- Sr2FeO3F (P4/nmm), N substituting for O (next to 1 Fe), 8.33% N: DFT (PBE) (remark: doubtful) density of states N(E) averaged over approximately EF ± 0.4 eV 0.290 states/eV per atom, DOS spin polarization near EF -57.40 %
- ordered Mg₀.₅Hg₀.₂₅Zn₀.₂₅Te (R3m): PET-MAD-S 1.6 (machine-learned potential) G_Hill 14.61 GPa, Young's modulus (Voigt–Reuss–Hill average) 38.90 GPa, elastic constant C11 61.59 GPa, elastic constant C12 27.82 GPa, elastic constant C13 24.60 GPa, elastic constant C33 69.35 GPa
- Pd₂InSb(100) surface (Pmma), 7.9-Å-thick slab: DFT (PBE) average nearest-neighbour interatomic distance 2.710 Å, extent of the slab's atomic coordinates along the surface normal 5.478 Å, minimum interatomic distance 2.639 Å
- MoSeTe (R3m), sheet, 3 layers: PBE+D3(BJ) (remark: doubtful) CBM depth below vacuum 5.04 eV
- BiSbSe₃ (Pnma): PET-OMat-S (machine-learned potential) mean atomic volume 30.1 Å3/atom
- WSiC₂(112̄0) surface (P6₃mc), 7.7-Å-thick slab: DFT (PBEsol) density of states N(E) averaged over approximately EF ± 0.2 eV 0.301 states/eV per atom
- AuGaAl(112̄0) surface (R3̄m), 6.4-Å-thick slab: DFT (PBE) (remark: doubtful: it includes the strain energy of another functional's geometry) γ_surf 0.87 J/m²
- galena (lead monosulfide), (001) surface plane, 8.8-Å-thick slab: PW91 calculated electronic band gap 0.93 eV [experiment: bulk PbS (cubic, Fm-3m): band gap 0.41 eV (298 K)]
- 3R-MoSSe: r2SCAN+D3(BJ) calculated electronic band gap 0.93 eV [experiment: MoSSe (Janus 1H monolayer, P3m1): optical gap 1.75 eV (monolayer, 77 K, photoluminescence)]
- 1T-TiSe2 (P-3m1), sheet, 3 layers: optB86b-vdW density of states N(E) averaged over approximately EF ± 0.2 eV 0.296 states/eV per atom
- La₂SnS₅(100) surface (Pbam), 7.9-Å-thick slab: PET-OMAD-S (machine-learned potential) γ_surf 0.19 J/m²
- GeBiSbTe₄ (R3m), 2D slab, 2 monolayers: DFT (PBE) (remark: doubtful) CBM depth below vacuum 4.13 eV
- WSTe (P3̄m1), 2D slab, 3 monolayers: PBE+D3(BJ) energy of cleavage 0.64 J/m²
- Ba3Sr2Ta2Nb2O15 (P3m1): DFT (PBEsol) mh* (harmonic average over directions) 1.474 mₑ, highest Γ-point phonon frequency of the simulation cell 853.0 cm⁻¹
- GaAl₂As₃ (P3m1), neutral point defect V(Al) (site 1 of 2), biaxial ε∥ = +1% in (0001) ({111} in cubic indices), 54 atoms/cell: HSE06 hybrid DFT (remark: doubtful) calculated maximum gap around the Fermi energy 1.102 eV, total spin magnetic moment of the cell 3 Bohr magnetons
- Pt₃Ge(010) surface (C2/m), 7.8-Å-thick slab: DFT (PBE) density of states N(E) averaged over approximately EF ± 0.2 eV 0.688 states/eV per atom